MgOsO3 in R-3 was studied in DFT-PBE, where its volume equals 10.7 Å³/atom.
ScBiFe₂O₆ in #146 was studied in DFT-PBEsol, where its volume equals 10.9 Å³/atom.
Within PW91, ordered W₀.₅Mo₀.₅O₃ in #4 (under uniaxial strain of -2.25% in the [010] direction) is found to have a volume of 14.0 Å³/atom.
Within DFT-PBEsol, PbCdS₂ in #123 (under an applied pressure of 1.5 GPa) is found to have a volume of 23.0 Å³/atom.
Within DFT-PBE, barium nonahydridorhenate in #194 is found to have a volume of 10.5 Å³/atom.
Within rigid-ion Morse (force field), hexagonal germanium dioxide ((0001) in-plane biaxial strain of -1.2%) is found to have a volume of 16.2 Å³/atom. As measured, unstrained GeO2 (P3221) has a volume of 13.53 Å³/atom (diffraction).
Within DFT-PBEsol, AgSn₄ in #187 is found to have a volume of 24.3 Å³/atom.
WVO₄ in #65 ((001) in-plane biaxial strain of -1%) was studied in DFT (LDA), where its volume equals 9.9 Å³/atom.
Within PET-OMat-S (machine-learned potential), LaBi₂TiO₆ in #146 is found to have a volume of 15.2 Å³/atom.
Within PET-MAD-S 1.6 (machine-learned potential), HfZr₂Se₆ in #71 is found to have a volume of 23.2 Å³/atom.
WPtPd in #44 ((001) in-plane biaxial strain of -3.6%) was studied in PET-OMAD-S (machine-learned potential), where its volume equals 14.2 Å³/atom.
Within DFT-PBE, Ba₂TiSnO₆ in #225 ((110) in-plane biaxial strain of +2.25%) is found to have a volume of 14.2 Å³/atom.
AgTlI2 in I4/mcm (-0.5% biaxial strain in the (001) plane) was studied in DFT-PBEsol, where its volume equals 31.7 Å³/atom. When unstrained AgTlI2 (I4/mcm) is measured, the volume is 33.30 Å³/atom (diffraction).
Within PET-OMat-S (machine-learned potential), AuGaSi in #216 is found to have a volume of 18.9 Å³/atom.
Within MACE-MPA-0 (machine-learned potential), CoV₂RuO₆ in #146 ((0001) in-plane biaxial strain of +2%) is found to have a volume of 10.7 Å³/atom.
Within DFT (LDA), ordered In₀.₂₅Ga₀.₂₅Al₀.₅N in #82 (under uniaxial strain of +1.2% in the [100] direction) is found to have a volume of 11.5 Å³/atom.
Within PBE+D3(BJ), hafnium ditelluride in #164 is found to have a volume of 28.6 Å³/atom.
Within CHGNet 0.3.0 (machine-learned potential), ordered In₀.₅Al₀.₅Sb in #115 (under an applied pressure of 2 GPa) (remark: doubtful: it relaxed to a cell whose proportions differ from the given one's by over 8%) is found to have a volume of 31.6 Å³/atom.
HfC in P63mc was studied in PET-OMat-S (machine-learned potential), where its volume equals 15.9 Å³/atom.
RuRh in #12 ((100) in-plane biaxial strain of +0.8%) was studied in PET-MAD-S 1.6 (machine-learned potential), where its volume equals 13.7 Å³/atom.
Within SevenNet-0 (machine-learned potential), ordered K₀.₈Li₀.₂F in #166 is found to have a volume of 17.3 Å³/atom.
CsCl-type iron rhodium was studied in DFT-PBEsol, where its volume equals 13.2 Å³/atom. In the lab, FeRh (Pm-3m) shows a volume of 13.41 Å³/atom (diffraction).
Within PET-OMat-S (machine-learned potential), SrCdH₄ in #36 (under an applied pressure of 2 GPa) is found to have a volume of 12.6 Å³/atom.
zinc-blende InP in F-43m was studied in SevenNet-0 (machine-learned potential), where its volume equals 26.4 Å³/atom. In the lab, InP (F-43m) shows a volume of 25.03 Å³/atom (diffraction).
ScInN2 in R-3m (at 2 GPa) was studied in DFT-r2SCAN, where its volume equals 11.9 Å³/atom.
Within SevenNet-0 (machine-learned potential), ordered Ge₁.₅Si₁.₅N₄ in #5 ((001) in-plane biaxial strain of +0.8%) is found to have a volume of 10.7 Å³/atom.
In₂AlN₂As in #44 was studied in DFT-PBEsol, where its volume equals 17.1 Å³/atom.
Within DFT-PBE, Ag₂CuSn in #25 ((010) in-plane biaxial strain of +3%) is found to have a volume of 18.5 Å³/atom.
Within DFT-PBEsol, Ge₂CO₆ in #5 ((001) in-plane biaxial strain of +1.6%) is found to have a volume of 11.3 Å³/atom.
Within PET-OMAD-S (machine-learned potential), In₄Ga₃Sb₇ in #160 (ordering with R3m symmetry, 29% of pairs unlike) is found to have a volume of 32.0 Å³/atom.
Within DFT-PBE, wurtzite gallium antimonide in #186 is found to have a volume of 29.8 Å³/atom.
BaCuF4 in Cmc21 (-1.5% biaxial strain in the (001) plane) was studied in MACE-MPA-0+D3(BJ) (machine-learned potential), where its volume equals 14.7 Å³/atom. When unstrained BaCuF4 (Cmc21) is measured, the volume is 14.46 Å³/atom (diffraction).